Computed values

formula; symmetry; case; theory; remark; result; measured
Fe2IrBe; #129; -; DFT (r2SCAN); -; average volume per atom 11.6 Å^3/atom; -
Ag2Bi4Se7; #164; -; r2SCAN+D4; -; total magnetic moment per atom 0.00 μB per atom; -
Sn3(PO4)P; #143; -; r2SCAN+rVV10; -; average volume per atom 20.6 Å^3/atom; -
VSi2 (vanadium disilicide); #139; -; DFT (r2SCAN); -; average volume per atom 12.6 Å^3/atom; VSi2 (P6422): volume 12.82 Å³/atom (diffraction)
C15 HfFe2; Fd-3m; -; DFT (r2SCAN); -; total magnetic moment per atom 1.23 μB per atom; saturation moment per atom 0.973 μB (MgCu2 type)
TiMo3B8; #160; -; DFT (r2SCAN); -; bulk modulus K 299 GPa; -
MnIrAl2; #123; (110) surface; DFT (r2SCAN); -; γ_surf 1.90 J m-2; -
CuFeTeS; #156; -; DFT (r2SCAN); -; "energy lowering due to spin noncollinearity with the structure frozen 0.0 meV per magnetic atom; energy gain of noncoplanar order over the lowest coplanar or collinear state 0.0 meV per magnetic atom; energy gain ΔE of the lowest spin order identified, collinear or noncollinear, vs. the candidate's own order 0.0 meV per magnetic atom; net magnetization per magnetic atom after relaxation of the spin directions 0.00 Bohr magnetons; μ₀M (noncollinearity allowed) 0.00 T; stabilisation of the most favourable collinear or non-collinear magnetic structure with respect to FM 155 meV per magnetic atom"; -
CuCo2Se2; #115; -; DFT (r2SCAN); -; "shear elastic modulus 21 GPa; Young's modulus 57 GPa"; -
Hf2V5Ni3; Pmma; -; DFT (r2SCAN); -; "largest atomic magnetic moment 1.07 Bohr magnetons; spontaneous magnetization 0.00 T; magnitude of the spin polarisation P at the Fermi energy 0.00 %"; -
Hf2Se3; #70; (111) surface; DFT (r2SCAN); -; work function Φ 4.43 eV; -
Rb2NiAs2; Cmcm; (130) surface, no spin; DFT (r2SCAN); may be polar; γ_surf 0.35 J m-2; -